| Formula | Symmetry | Case | Theory | Remark | Result | experimental value |
|---|---|---|---|---|---|---|
| Ba3AlB3O9 | R-3, rhombohedral | at a temperature of 300 K | DFT (r2SCAN) | - | 100 × F_cubic/F_harmonic at classical thermal displacements 13; Γ_4ph as a percentage of Γ_total for heat-carrying phonons 5; percent of lattice heat conduction due to interband phonon tunneling 10 | - |
| NbCaSbO6 | P-31c, trigonal | at a temperature of 300 K | DFT (r2SCAN) | - | 100 × F_cubic/F_harmonic at classical thermal displacements 14; Γ_4ph as a percentage of Γ_total for heat-carrying phonons 6; percent of lattice heat conduction due to interband phonon tunneling 6 | - |
| MoSc | P4/nmm, tetragonal | - | DFT (r2SCAN) | - | energy below which phonons contribute half of the electrical resistivity at 77 K 19 meV | - |
| ScGdS3 | Pnma, orthorhombic | - | DFT (r2SCAN) | - | calculated direct gap Eg^dir 2.09 eV | band gap 2.1 eV (optical band gap) |
| SrSc2O4 | Fd-3m | - | DFT (r2SCAN) | - | effective LO phonon energy ħω_LO 72 meV | - |
| Bi2Te3 | R3m, rhombohedral | electrons in the conduction band | r2SCAN with spin–orbit coupling | The undoped crystal's own electrons and holes change the coefficient by 10 μV/K or more up to 10¹⁸ per cm³ at 300 K, up to 10¹⁹ at 600 K and up to 10²⁰ at 900 K, and the second set's often at heavier doping and lower temperature too. Those values hang on the gap, and on giving electrons and holes the same relaxation time. r2SCAN usually makes a gap too narrow. HSE06 gives these bands a gap of 0.25 eV | Seebeck coefficient α for a doping density of 1e+18/cm³ at 600 K -94 μV/K; Seebeck coefficient α for a doping density of 1e+19/cm³ at 600 K -172 μV/K; Seebeck coefficient α for a doping density of 1e+20/cm³ at 600 K -117 μV/K | - |
| B1 RbCl | - | electrons in the conduction band | r2SCAN with spin–orbit coupling | - | largest ratio of power factor to scattering time at room temperature 2.7 ×10¹⁰ W/(m K² s); largest ratio of power factor to scattering time at 600 K 7.6 ×10¹⁰ W/(m K² s); largest ratio of power factor to scattering time at 900 K 14 ×10¹⁰ W/(m K² s) | - |
| triclinic Mg2B2O5 | - | at a temperature of 300 K | DFT (r2SCAN) | - | frequency at which the normalised accumulated lattice thermal conductivity reaches 50% 105 1/cm; frequency at which the normalised accumulated lattice thermal conductivity reaches 90% 256 1/cm | - |
| YCuOS | P4/nmm | holes | r2SCAN with spin–orbit coupling | - | largest ratio of power factor to scattering time at room temperature 13 ×10¹⁰ W/(m K² s); largest ratio of power factor to scattering time at 600 K 27 ×10¹⁰ W/(m K² s); largest ratio of power factor to scattering time at 900 K 38 ×10¹⁰ W/(m K² s) | - |
| PtCo4 | I4/m, tetragonal | - | DFT-PBEsol | - | majority-spin plasma energy 4.3 eV; majority-spin density of states at the Fermi level 0.18 per eV per atom; λ (majority spin) 0.086; majority-spin transport electron-phonon coupling constant 0.086; ħω_p (minority spin) 3.5 eV; N(EF) for minority spin 0.90 per eV per atom | - |
| La2Mn2O3Se2 | I4/mmm | at 300 K | DFT (r2SCAN) | - | 100 × F_cubic/F_harmonic at classical thermal displacements 16; Γ_4ph as a percentage of Γ_total for heat-carrying phonons 18; percent of lattice heat conduction due to interband phonon tunneling 9 | - |
| BiRhF6 | R-3 | - | DFT (r2SCAN) | without LO-TO splitting | highest-frequency Γ mode without LO–TO splitting 561 1/cm | - |
| YLa2O3 | P-3m1, trigonal | - | DFT (r2SCAN) | - | temperature coefficient of resistance (TCR) at room temperature 0.37 % per K; ρ(77 K) 7.5 micro-ohm cm; electrical resistivity ρ at room temperature of a 8 nm wire oriented along the most favourable of the three axes 63 micro-ohm cm; current-weighted electron mean free path at room temperature 2.8 nm; transport relaxation time τtr (Drude model, 300 K) 4.5 fs; Wiedemann–Franz estimate of κe at room temperature 15 W/m-K | - |
| Pt2Ta | Cmcm, orthorhombic | at a temperature of 300 K | DFT (r2SCAN) | metallic, and in good metals electrons carry most of the heat; the lattice part leaves out scattering by electrons, so may be too high | Wiedemann–Franz estimate of κe at room temperature 32 W/m-K; κph 2.8 W/m-K; kL (no isotope scattering) 2.8 W/m-K; lattice thermal conductivity at a grain size of 100 nm 2.2 W/m-K; lattice thermal diffusivity αL 1.1 mm²/s; volumetric heat capacity at constant volume 2.50 MJ/(m³ K); heat-capacity-weighted relative anharmonic linewidth (% of phonon frequency) 2.7 | - |
| ScYS3 | Pnma, orthorhombic | - | DFT (r2SCAN) | - | percent a-axis strain at 1% volumetric strain 0.15; percent change in lattice parameter b per 1% change in volume 0.44; Δc/c (%) per 1% ΔV/V 0.40 | - |
| RbAu(SO4)2 | P-1 | - | DFT (r2SCAN) | - | max. phonon frequency 1326 1/cm; highest LO phonon frequency at Γ 1325 1/cm | - |